Computed values

crystal, symmetry, theory, result, expt.
orthorhombic Cr3C2, "Pnma, orthorhombic", r²SCAN, bulk modulus 233 GPa, "bulk modulus 319 GPa (polycrystal, ultrasonic interferometry)"
Li2Zn(CO3)2, P1, HSE, volume 10.7 Å³/atom, -
trigonal LiNbN2, "P3, trigonal", r²SCAN, computed band gap 2.04 eV, -
Rb3ScNb2O8, P-3m1, r2SCAN+rVV10, volume 17.2 Å³/atom, -
hexagonal K2NaAs, "P6_3/mmc, hexagonal", r2SCAN+rVV10, density 2.31 g/cm³; energy above competing phases -22 meV/atom; cohesive energy 2.03 eV/atom, -
tetragonal WMo4B3, "I4/mcm, tetragonal", GGA-PBE, net moment 0.00 μB/atom, -
triclinic NaFeAsO4, "P1, triclinic", r2SCAN+U, energy of formation -1.71 eV/atom, -
SrMg2(PO4)2, P-3, r²SCAN, density 2.91 g/cm³; energy above competing phases 24 meV/atom; cohesive energy 5.60 eV/atom, -
rhombohedral BaMgSe2, "R-3m, rhombohedral", r²SCAN, density 4.76 g/cm³; energy above competing phases 124 meV/atom; cohesive energy 4.01 eV/atom, -
orthorhombic CrO2, "Cmcm, orthorhombic", r2SCAN+U, volume 11.1 Å³/atom, CrO2 (P42/mnm): volume 9.50 Å³/atom (diffraction)
monoclinic Cs3Rb3Au2(N3)4, "C2/m, monoclinic", r²SCAN, electronic permittivity by r2SCAN 3.52, -
rhombohedral TlNiCl3, "R-3m, rhombohedral", HSE, computed least direct gap 3.92 eV, -